Computed values

[r²SCAN] LaPd2Ga (space group R-3m, #166), on the lattice of LaNi2Ga: calculated energy band gap = 0.00 eV
[SevenNet-l3i5 (machine-learned potential)] monoclinic BaBiO3 (space group C2/m, #12), +1% biaxial strain in the (001) plane: minimum optical phonon frequency ω_min at the Γ point (imaginary modes negative) = 39.43 cm⁻¹
[PBEsol] SrNi2As2 (space group I4/mmm, #139), -1.5% biaxial strain in the (100) plane: mean density of states in a window of roughly ±0.2 eV centred on EF = 0.524 states/eV per atom, strain energy Es = 4.305 meV/atom, half-trace of the in-plane stress tensor (compression negative) = -2.827 GPa
[HSE12] Fe3PdO (space group Pm-3m, #221): maximum site-projected spin moment = 3.423 μB
[r²SCAN] W2ZnSe4 (space group Fd-3m) (remark: without LO-TO splitting): highest-frequency Γ mode without LO–TO splitting = 266 cm⁻¹
[revTPSS] HfZrSnSe6 (space group R3, #146) (remark: doubtful: it includes the strain energy of another functional's geometry): heat of formation = -1.01 eV per atom
[r²SCAN] HfPtRhIn (space group F-43m): mean density of states in a window of roughly ±0.2 eV centred on EF = 0.530 states/eV per atom, ⟨vF⟩ = 5.568 10⁵ m/s, Drude plasma energy ħω_p averaged over directions = 5.176 eV, ⟨ρλ⟩ (orientational average) = 11.02 10⁻¹⁶ Ω m²
[HSE06] Cu4Sn2S2TeSe3 (space group P1, #1): directionally averaged hole effective mass (harmonic mean) = 0.285 m0, energy of mixing ΔE_mix (reference states: Cu2SnSSe2 and Cu2SnSTe2, both in space group Cmc21) = 5.430 meV/atom
[PBEsol] NiAg2Cu3 (space group P2/m) (remark: without LO-TO splitting): highest-frequency Γ mode without LO–TO splitting = 250 cm⁻¹
[PET-OMat-S (machine-learned potential)] Mn2AlB2 MAB phase (space group Cmmm): average volume per atom = 9.0 Å³/atom [experimental value: volume = 9.35 Å³/atom (diffraction)]
[TASK] CuCrO2 (space group Cmcm, #63): magnetic moment per atom = 0.00 μB/atom
[LDA] In4NP2As (space group Cm, #8): heat of formation = -0.11 eV per atom
[PBEsol] SiGe (space group I213, #199): crystallographic density Dx = 4.344 g/cc, ⟨dNN⟩ = 2.390 Å, lattice parameter along the a axis = 6.753 Å, ⟨dNN⟩ (Ge site, 4-fold coordination) = 2.440 Å
[r2SCAN-L] Zr2VN3 (space group Immm, #71): mean density of states in a window of roughly ±0.2 eV centred on EF = 0.376 states/eV per atom, spin polarization near EF = 28.86 %, maximum site-projected spin moment = 1.919 μB
[r²SCAN] hexagonal ZnTiO3, +0.75% uniaxial strain along [0001]: average volume per atom = 10.3 Å³/atom
[MS2] AgAlO2 (space group I-42d, #122): average volume per atom = 12.6 Å³/atom [experimental value: AgAlO2 (P63/mmc): volume = 11.09 Å³/atom (diffraction)]